{"compound": "rocksalt GaN", "method": "GFN1-xTB (tight binding)", "energy relative to the wurtzite structure [meV/atom]": 383.2}
{"compound": "CdB2CGe", "space_group": "Pmn2_1, orthorhombic", "method": "PET-OMat-S (machine-learned potential)", "energy of formation [eV per atom]": 0.53}
{"compound": "Ga3SbAs2", "space_group": "P3m1", "method": "LDA", "density [g/cm³]": 5.544, "mean distance to the nearest neighbour [Å]": 2.459, "lattice constant a [Å]": 4.078, "lattice constant c [Å]": 9.998, "mean distance from the Sb site to its 4 nearest neighbours [Å]": 2.569}
{"compound": "Sc2GaN3", "space_group": "P-6m2, hexagonal", "method": "r²SCAN", "elastic Debye temperature [K]": 593.4}
{"compound": "Ba2BiTaO6", "space_group": "P4/mmm", "method": "r²SCAN", "volume [Å³ per atom]": 15.9}
{"compound": "NaCrO2", "space_group": "C2/m, monoclinic", "method": "GGA-PBE", "volume [Å³ per atom]": 10.4}
{"compound": "CuAu-ordered AgInSe2", "method": "LDA", "lowest optical phonon at the zone centre (negative if imaginary) [cm⁻¹]": 32.48}
{"compound": "Na6SiWO8", "space_group": "P2, monoclinic", "method": "r²SCAN", "calculated band gap [eV]": 3.43}
{"compound": "Rb2GeSe3", "space_group": "C2/m, monoclinic", "system": "[001] axis strained uniaxially by -0.8%", "method": "LDA", "hole mass (harmonic mean over directions) [m_e]": 1.371}
{"compound": "YNbO4", "space_group": "I-4m2, tetragonal", "system": "(100) biaxial strain, ε = +1.2%", "method": "GGA-PBEsol", "volume [Å³ per atom]": 14.8, "experiment": "unstrained YNbO4 (C2/c): volume = 12.22 Å³/atom (diffraction)"}
{"compound": "Ga3AlO6", "space_group": "Cm", "system": "-2.25% biaxial strain in the (010) plane", "method": "GFN1-xTB (tight binding)", "energy relative to the unstrained cell [meV/atom]": 8.769, "mean in-plane stress, positive in tension [GPa]": -5.764}
{"compound": "Cu2AlGaS4", "space_group": "I-4", "system": "-1% biaxial strain in the (001) plane", "method": "GGA-PBE", "hole mass (harmonic mean over directions) [m_e]": 0.529, "energy relative to the unstrained cell [meV/atom]": 1.118, "mean in-plane stress, positive in tension [GPa]": -0.962}
{"compound": "MgSiN2", "space_group": "R3m, rhombohedral", "method": "HSE", "calculated smallest direct gap [eV]": 2.719, "experiment": "MgSiN2 (Pna21): smallest direct gap = 6.35 eV (film, optical transmittance)"}
{"compound": "CdSc2S4", "space_group": "I-4, tetragonal", "method": "LDA", "mean electron mass [electron masses]": 1.29}
{"compound": "MgSn5O6", "space_group": "P4mm, tetragonal", "system": "(001) biaxial strain, ε = +1.2%", "method": "revPBE+D3", "mean electron mass [electron masses]": 0.34}
{"compound": "PdNi2ZnSb4", "space_group": "P2/m, monoclinic", "method": "MACE-MPA-0 (machine-learned potential)", "remark": "without LO-TO splitting", "top optical phonon [cm⁻¹]": 219}
{"compound": "ScTaSnAs", "space_group": "Pmmn", "method": "PET-OMAD-S (machine-learned potential)", "remark": "doubtful: it relaxed to a cell whose proportions differ from the given one's by over 8%", "energy of formation [eV per atom]": -0.46}
{"compound": "InGaSSe", "space_group": "P3m1, trigonal", "system": "+2.4% (0001) biaxial strain, out-of-plane dimension fixed", "method": "LDA", "calculated smallest direct gap [eV]": 0.223}
{"compound": "monoclinic HfO2", "method": "GGA-PBEsol", "volume [Å³ per atom]": 11.3, "experiment": "volume = 11.53 Å³/atom (diffraction)"}
{"compound": "V4AlTe8", "space_group": "F-43m", "method": "GGA-PBE", "remark": "doubtful", "density of states within about 0.4 eV of the Fermi level [states/eV per atom]": 0.450, "spin polarisation near the Fermi level [%]": 55.96}
{"compound": "L12 Pd3Au", "space_group": "Pm-3m, cubic", "system": "(110) biaxial strain, ε = -1%", "method": "GGA-PBE", "remark": "without LO-TO splitting", "top optical phonon [cm⁻¹]": 197}
{"compound": "NiAs-type TiTe", "space_group": "P6_3/mmc, hexagonal", "method": "r²SCAN", "calculated band gap [eV]": 0.00}
{"compound": "AlP", "space_group": "P6_3mc, hexagonal", "system": "in the unit cell of AlAs", "method": "LDA", "remark": "without LO-TO splitting", "top optical phonon [cm⁻¹]": 385}
{"compound": "In5ScN6", "space_group": "P31m, trigonal", "method": "LDA", "hole mass (harmonic mean over directions) [m_e]": 0.388}